First-principles data

Crystal; Space group; Case; Method; Remark; Result; measured
FeSi; P63/mmc, No. 194; initialized in the wurtzite phase; DFT (PBE); -; "theoretical density 4.418 g/cm3; mean nearest-neighbour distance 2.283 Å; length of lattice vector a 3.995 Å; c 4.565 Å; closest interatomic contact involving iron 2.283 Å"; FeSi (P213): density = 6.18 g/cm³
SnTiO4; F-43m; -; DFT (PBEsol); -; "theoretical density 2.402 g/cm3; length of lattice vector a 8.607 Å; Sn-site bond length averaged over the 4 nearest neighbours 1.930 Å"; -
ScPt3B; Pm-3m; -; r2SCAN meta-GGA; -; "theoretical density 14.04 g/cm3; mean nearest-neighbour distance 2.291 Å; length of lattice vector a 4.232 Å; Pt-site bond length averaged over the 2 nearest neighbours 2.116 Å"; -
InSbSe2Te; R3m; -; PBE+D3(BJ); -; "theoretical density 6.340 g/cm3; mean nearest-neighbour distance 2.823 Å; length of lattice vector a 4.115 Å; c 27.98 Å; In-site bond length averaged over the 6 nearest neighbours 2.899 Å"; -
CuCoFe2; Pmmm, No. 47; -; DFT (PBEsol); -; "theoretical density 8.863 g/cm3; mean nearest-neighbour distance 2.438 Å; length of lattice vector a 2.487 Å; lattice parameter b 3.555 Å; c 4.963 Å; Cu-site bond length averaged over the 12 nearest neighbours 2.508 Å"; -
Ga3AlP4; P-43m, No. 215; +3% equibiaxial strain in (001); DFT (PBEsol); -; "theoretical density 3.593 g/cm3; mean nearest-neighbour distance 2.382 Å; shortest center-to-vertex distance in the P coordination polyhedron 2.380 Å; longest P–X distance (X = first-shell neighbor) 2.385 Å; lattice strain Δd/d_0 of the (001) planes -2.872 %"; -
TaTiO4; P-4m2, No. 115; -; DFT (PBE); -; "theoretical density 7.697 g/cm3; mean nearest-neighbour distance 1.982 Å; length of lattice vector a 3.492 Å; c 5.179 Å; Ti-site bond length averaged over the 4 nearest neighbours 1.996 Å"; -
15R-ZnS; R3m; -; DFT (PBEsol); -; "theoretical density 4.205 g/cm3; mean nearest-neighbour distance 2.320 Å; length of lattice vector a 3.787 Å; c 46.48 Å; closest interatomic contact involving zinc 2.319 Å"; "a = 3.82, c = 46.8 Å (15R, hexagonal axes); ZnS (phase not stated): density = 4100 kg/m³ (Ag-activated scintillator)"
V2TaC2Si; P3m1, No. 156; -; DFT (PBEsol); -; "theoretical density 8.312 g/cm3; mean nearest-neighbour distance 2.148 Å; length of lattice vector a 2.998 Å; c 17.19 Å; average distance from the V site to the atoms in its nearest-neighbour shell 2.054 Å"; -
TaIrCoNi; Pmmm; -; DFT (PBEsol); -; "theoretical density 15.89 g/cm3; mean nearest-neighbour distance 2.603 Å; length of lattice vector a 3.671 Å; lattice parameter b 3.692 Å; c 3.784 Å; Ta-site bond length averaged over the 12 nearest neighbours 2.627 Å"; -
Mn2S3; R-3c, No. 167; -; DFT (PBEsol); not the ground state; "theoretical density 4.783 g/cm3; mean nearest-neighbour distance 2.240 Å; length of lattice vector a 5.624 Å; c 15.67 Å; Mn-site bond length averaged over the 6 nearest neighbours 2.276 Å"; -
GeBiSbS4; I-4m2, No. 119; -; DFT (PBEsol); -; "theoretical density 5.462 g/cm3; mean nearest-neighbour distance 2.705 Å; length of lattice vector a 5.483 Å; c 10.75 Å; average distance from the S site to the atoms in its nearest-neighbour shell 2.734 Å"; -
Ge; P63/mmc, No. 194; -; DFT (PBE); -; "theoretical density 6.226 g/cm3; mean nearest-neighbour distance 2.989 Å; length of lattice vector a 2.989 Å; c 10.01 Å; Ge-site bond length averaged over the 12 nearest neighbours 3.015 Å"; "Ge (Fd-3m): density = 5.323 g/cm³ (at STP); Ge (P63/mmc): a = 3.986, c = 6.577 Å (nanostructure, synchrotron X-ray diffraction)"
Ge2Au2Te5; P-3m1, No. 164; -; rev-vdW-DF2; -; "theoretical density 8.443 g/cm3; mean nearest-neighbour distance 2.902 Å; length of lattice vector a 4.193 Å; c 15.21 Å; Au-site bond length averaged over the 6 nearest neighbours 2.884 Å"; -
B1 YSb; -; -; DFT (PBEsol); -; "theoretical density 6.107 g/cm3; mean nearest-neighbour distance 3.060 Å; length of lattice vector a 6.119 Å; Sb-site bond length averaged over the 6 nearest neighbours 3.060 Å"; density = 5.97 g/cm³ (298 K), a = 6.165 Å (diffraction)
BaGeMoO6; P312, No. 149; -; DFT (PBE); -; "theoretical density 4.956 g/cm3; mean nearest-neighbour distance 2.018 Å; length of lattice vector a 5.193 Å; c 5.765 Å; Ba-site bond length averaged over the 6 nearest neighbours 2.733 Å"; -
Ge2Sb2Se5; P-3m1, No. 164; -; r²SCAN+rVV10; -; "theoretical density 5.811 g/cm3; mean nearest-neighbour distance 2.791 Å; length of lattice vector a 3.997 Å; c 16.18 Å; Sb-site bond length averaged over the 6 nearest neighbours 2.889 Å"; -
hcp Pd; -; -; DFT (PBE); -; "theoretical density 11.49 g/cm3; mean nearest-neighbour distance 2.766 Å; length of lattice vector a 2.766 Å; c 4.641 Å; closest interatomic contact involving palladium 2.766 Å"; Pd (cubic, Fm-3m): density = 12.02 g/cm³ (293 K)
ZnNiO2; R-3m; -; DFT (PBEsol); -; "theoretical density 6.946 g/cm3; mean nearest-neighbour distance 2.096 Å; length of lattice vector a 2.984 Å; c 14.52 Å; Zn-site bond length averaged over the 6 nearest neighbours 2.124 Å"; -
Ga2NP; Pmc21, No. 26; -; DFT (PBE); -; "theoretical density 4.819 g/cm3; mean nearest-neighbour distance 2.094 Å; length of lattice vector a 3.551 Å; lattice parameter b 6.159 Å; c 5.811 Å; Ga-site bond length averaged over the 2 nearest neighbours 2.031 Å"; -
BiInPdNi3; P3m1, No. 156; -; DFT (PBEsol); -; "theoretical density 11.36 g/cm3; mean nearest-neighbour distance 2.562 Å; length of lattice vector a 4.363 Å; c 5.377 Å; Pd-site bond length averaged over the 14 nearest neighbours 2.837 Å"; -
B4AlP4As; Imm2; -; DFT (PBEsol); -; "theoretical density 3.333 g/cm3; mean nearest-neighbour distance 2.016 Å; length of lattice vector a 3.270 Å; lattice parameter b 3.336 Å; c 24.58 Å; B-site bond length averaged over the 4 nearest neighbours 1.996 Å"; -
Pt5La; P6/mmm, No. 191; -; DFT (PBE); -; "theoretical density 16.23 g/cm3; mean nearest-neighbour distance 2.791 Å; length of lattice vector a 5.446 Å; c 4.439 Å; average distance from the Pt site to the atoms in its nearest-neighbour shell 2.721 Å"; a = 5.393, c = 4.381 Å (polycrystal, X-ray diffraction)
cubic TaC; -; +1.5% [001] uniaxial strain; DFT (PBEsol); -; "theoretical density 14.44 g/cm3; mean nearest-neighbour distance 2.218 Å; shortest center-to-vertex distance in the C coordination polyhedron 2.218 Å; longest C–X distance (X = first-shell neighbor) 2.255 Å; average lateral strain -0.165 %"; unstrained TaC (cubic, Fm-3m): density = 14.5 g/cm³ (293 K)